formula; symmetry; case; expt.; theory; remark; result
orthorhombic cesium lead bromide; Pnma, no. 62; +1% uniaxial deformation along [100]; -; GGA-PBEsol; -; calculated smallest direct gap 2.862 eV
MgZn2S2Se; P3m1; -1.5% biaxial strain in the (0001) plane; -; LAK; -; volume 21.8 Å³ per atom
cubic SrTiO3; Pm-3m; +1% uniaxial strain along [110]; unstrained SrTiO3 (perovskite, Pm-3m): smallest direct gap = 3.75 eV (ellipsometry); HSEsol; -; calculated smallest direct gap 3.581 eV
NbW; Pm-3m, no. 221; -; -; GGA-PBE; -; volume 16.9 Å³ per atom
TiW6; Fmmm, no. 69; -; -; PET-OMAD-S (machine-learned potential); -; lowest optical phonon at the zone centre (negative if imaginary) 44.21 cm⁻¹
cobalt aluminide (CoAl); Pmm2, no. 25; -; -; EAM (force field); doubtful: it relaxed to a cell whose proportions differ from the given one's by over 8%; volume 12.0 Å³ per atom
TiWS3Se; P3m1, no. 156; (0001) in-plane biaxial strain of -0.75%; -; GGA-PBE; -; density of states within about 0.2 eV of the Fermi level 0.247 states/eV per atom
ordered In0.5Ga0.5S; P-6m2, no. 187; -; -; r2SCAN+D3(BJ)-ATM; without LO-TO splitting; highest zone-center phonon frequency 339 cm⁻¹
Na3AuI4; R-3m; -; -; GGA-PBE; -; mean electron effective mass 0.29 electron masses
Co3Cu2; Immm, no. 71; -0.8% uniaxial deformation along [100]; -; MEAM (force field); -; "energy relative to the unstrained cell 0.440 meV/atom; uniaxial stress, positive in tension -1.508 GPa"
Sc2ZnSnO6; P-6m2, no. 187; P = 2 GPa; -; GGA-PBEsol; -; calculated smallest direct gap 0.573 eV
ordered Sn0.4Ge0.2Si0.4; R3m, no. 160; (0001) in-plane biaxial strain of +1%; -; GGA-PBEsol; -; "lattice constant a 4.236 Å; lattice constant c 51.20 Å; density 4.587 g/cm³; mean distance to the nearest neighbour 2.544 Å; shortest distance from Ge to its first shell of neighbours 2.392 Å; longest distance from Ge to its first shell of neighbours 2.658 Å"
tetragonal germanium disulfide; I-42d, no. 122; (110) in-plane biaxial strain of -1%; -; GGA-PBEsol; -; mean electron effective mass 0.80 electron masses
ordered Sc0.5Al0.5N; P4/mmm, no. 123; (100) in-plane biaxial strain of +1.5%; -; HSE06; -; calculated smallest direct gap 1.821 eV
delta3-molybdenum mononitride; -; -; shear modulus = 190 GPa (ultrasonic sound velocities); GGA-PBEsol; -; "density of states within about 0.4 eV of the Fermi level 0.400 states/eV per atom; shear modulus (Hill average) 233.7 GPa; Young's modulus (Hill average) 578.4 GPa; elastic constant C11 581.3 GPa; elastic constant C12 209.2 GPa; elastic constant C13 242.4 GPa"
FeNi2TeO6; R3, no. 146; -; -; PET-OMat-S (machine-learned potential); "not the ground state; without LO-TO splitting"; highest zone-center phonon frequency 636 cm⁻¹
chromium nitride (CrN); P-6m2, no. 187; (11-20) in-plane biaxial strain of -2.4%; unstrained CrN (Fm-3m): volume = 8.92 Å³/atom (diffraction); PET-OMAD-S (machine-learned potential); -; volume 7.6 Å³ per atom
PbBr2; Pnma; +1% uniaxial strain along [100]; -; rev-vdW-DF2; -; calculated band gap 2.43 eV
rhodium germanide (RhGe); Pnma, no. 62; -; formation enthalpy = -113.8 kJ/mol (direct synthesis calorimetry); GGA-PBEsol; -; formation energy -0.59 eV per atom
Ba2MnSnO6; P-3m1, no. 164; +1% uniaxial deformation along [0001]; -; GGA-PBE; -; net magnetic moment 0.30 μB per atom
LaYAl2O6; R32, no. 155; -; -; HSE06; -; calculated band gap 6.28 eV
Ag2YInSe4; I-4, no. 82; -; -; LDA; -; "shear modulus (Hill average) 7.17 GPa; Young's modulus (Hill average) 20.66 GPa; elastic constant C11 61.87 GPa; elastic constant C12 53.66 GPa; elastic constant C13 55.98 GPa"
calcite-type indium borate; R-3c, no. 167; -; -; GGA-PBEsol; -; "elastic constant C33 185.3 GPa; elastic constant C44 67.86 GPa; Poisson's ratio (Hill average) 0.311; longitudinal speed of sound in a polycrystal 6.910 km/s; transverse speed of sound in a polycrystal 3.622 km/s; elastic Debye temperature 550.5 K"
RuCo2NiSi8; Cm; -; -; SevenNet-0 (machine-learned potential); doubtful: it relaxed to a cell whose proportions differ from the given one's by over 8%; bulk modulus 149 GPa
HfZrW2Cr2; Imm2, no. 44; +1.6% [010] uniaxial strain, lateral dimensions fixed; -; GGA-PBE; -; density of states within about 0.2 eV of the Fermi level 0.532 states/eV per atom
Ga2AlSb3; I-4m2, no. 119; -; -; SevenNet-l3i5 (machine-learned potential); -; volume 29.7 Å³ per atom
MgSiN2; R3m; on the lattice of MgGeN2; unstrained MgSiN2 (Pna21): bulk modulus = 184 GPa (powder); GGA-PBEsol; -; bulk modulus 100 GPa
wurtzite beryllium selenide; P6_3mc, no. 186; -; -; revPBE+D3(BJ); -; static dielectric constant 7.4
TiTaNbCo9; P4mm; -; -; GGA-PBE; -; "lattice constant a 3.615 Å; lattice constant c 10.82 Å; density 10.01 g/cm³; mean distance to the nearest neighbour 2.541 Å"
In3Al2As3P2; R3m, no. 160; -; -; r²SCAN; -; calculated band gap 1.00 eV
Hg3SSe2; I-4m2, no. 119; lattice fixed to that of Cd3SSe2; -; GGA-PBE; -; bulk modulus 53 GPa
LiPd2Sn; Fm-3m, no. 225; -; -; MACE-MPA-0 (machine-learned potential); -; formation energy -0.66 eV per atom